Calculated properties

With r2SCAN, we obtain for Sn₂Pb₃SSe₄ (R3m) a lattice parameter a of 4.294 angstrom, a c-axis length of 52.63 angstrom, a density of 7.153 g/cm^3 and a mean nearest-neighbor separation of 3.017 angstrom.
Calculations on Fe₅ZrSc₄ (P4/mmm) (at 6 GPa) with r2SCAN yield a lattice parameter a of 3.184 angstrom, a c-axis length of 15.07 angstrom, a density of 5.980 g/cm^3 and a mean nearest-neighbor separation of 2.682 angstrom.
With rVV10, we obtain for IrCrTe (Cmcm) (at 4 GPa) a lattice parameter a of 3.781 angstrom, a unit-cell parameter b of 15.98 angstrom, a c-axis length of 3.878 angstrom, a density of 10.54 g/cm^3 and a mean nearest-neighbor separation of 2.522 angstrom.
Calculations on Na2Ga2SeTe3 (Fmm2) (+2.4% biaxial strain in the (010) plane) with PBEsol yield a lattice parameter a of 6.813 angstrom, a unit-cell parameter b of 11.22 angstrom, a c-axis length of 11.48 angstrom, a density of 4.899 g/cm^3, a mean nearest-neighbor separation of 2.768 angstrom and a d_min(Ga–first shell) of 2.463 angstrom.
With r2SCAN, we obtain for Ta4Ni (I4/m) a lattice parameter a of 7.097 angstrom, a c-axis length of 3.309 angstrom, a density of 15.59 g/cm^3 and a mean nearest-neighbor separation of 2.750 angstrom.
Calculations on ZnPb₂Ge₂O₇ (P4̄2₁m) (at 3 GPa) with r2SCAN yield a lattice parameter a of 8.126 angstrom, a c-axis length of 5.350 angstrom, a density of 6.929 g/cm^3, a mean nearest-neighbor separation of 1.861 angstrom, a d_min(O–first shell) of 1.723 angstrom and a longest center-to-vertex distance in the O coordination polyhedron of 1.942 angstrom.
With r2SCAN, we obtain for CuPt₇ (Fm3̄m) (at 5 GPa) a lattice parameter a of 7.765 angstrom, a density of 20.27 g/cm^3, a mean nearest-neighbor separation of 2.745 angstrom, a d_min(Cu–first shell) of 2.745 angstrom, a longest center-to-vertex distance in the Cu coordination polyhedron of 2.745 angstrom and a relative volume change of -1.804 %. As measured, CuPt7 (Fm-3m) at ambient pressure has a = 7.789 Å (diffraction). As measured, CuPt7 (kitagohaite, Ca7Ge type, Fm-3m) at ambient pressure has a density of 19.958 g/cm³ (calculated from X-ray cell).
Calculations on Ag₄CaP₂ (Cmmm) with r2SCAN yield a lattice parameter a of 4.138 angstrom, a unit-cell parameter b of 15.06 angstrom, a c-axis length of 4.127 angstrom, a density of 6.888 g/cm^3 and a mean nearest-neighbor separation of 2.578 angstrom.
Calculations on AlZn₂Au₈ (C2/m) (ε_biax = -1% in the (100) plane) with r2SCAN yield a lattice parameter a of 14.81 angstrom, a unit-cell parameter b of 4.087 angstrom, a c-axis length of 6.358 angstrom, a density of 15.66 g/cm^3, a mean nearest-neighbor separation of 2.667 angstrom and a d_min(Al–first shell) of 2.654 angstrom.
With r2SCAN, we obtain for ordered LaCuAl₀.₅Ga₂.₅ (Amm2) (-2.4% strain applied along the [001] axis) a lattice parameter a of 6.136 angstrom, a unit-cell parameter b of 6.124 angstrom, a c-axis length of 10.14 angstrom, a density of 6.802 g/cm^3, a mean nearest-neighbor separation of 2.580 angstrom and a d_min(Al–first shell) of 2.396 angstrom.
With r2SCAN, we obtain for ordered LaFeSi₀.₅Ge₁.₅ (Pm) a lattice parameter a of 4.424 angstrom, a unit-cell parameter b of 4.222 angstrom, a c-axis length of 8.316 angstrom, a density of 7.011 g/cm^3 and a mean nearest-neighbor separation of 2.503 angstrom.
Calculations on murdochite-type MnMg₆O₈ with PBEsol yield a lattice parameter a of 8.365 angstrom, a density of 3.730 g/cm^3, a mean nearest-neighbor separation of 2.007 angstrom, a d_min(O–first shell) of 1.911 angstrom and a longest center-to-vertex distance in the O coordination polyhedron of 2.099 angstrom. As measured, it has a = 8.381 Å (ordered defect rock salt, cubic).
Calculations on Al₂InAs₃ (Cc) with HSE06 yield a lattice parameter a of 7.111 angstrom, a unit-cell parameter b of 12.33 angstrom, a c-axis length of 7.107 angstrom, a density of 4.445 g/cm^3, a mean nearest-neighbor separation of 2.480 angstrom and a conventional-cell β of 109.3 deg.
With PBEsol, we obtain for Al₂CoRh (Fm3̄m) a lattice parameter a of 5.812 angstrom, a density of 7.303 g/cm^3 and a mean nearest-neighbor separation of 2.516 angstrom.
Calculations on Pb₅SO₈ (P2₁/c) (ε_biax = +1% in the (001) plane) with PBEsol yield a lattice parameter a of 7.418 angstrom, a unit-cell parameter b of 11.78 angstrom, a c-axis length of 11.47 angstrom, a density of 7.925 g/cm^3, a mean nearest-neighbor separation of 1.982 angstrom and a d_min(S–first shell) of 1.491 angstrom. In the lab, Pb5SO8 (P21/c) shows a = 7.297, b = 11.698, c = 11.498 Å (diffraction, on the paper's own axes). In the lab, unstrained Pb5SO8 (monoclinic, P21/c) shows a density of 8.1 g/cm³ (experimental).
Calculations on ScPd4ZnGa2 (P4/mmm) (P4/mmm order with 100% unlike pairs) with r2SCAN yield a lattice parameter a of 4.445 angstrom, a c-axis length of 6.117 angstrom, a density of 9.281 g/cm^3 and a mean nearest-neighbor separation of 2.679 angstrom.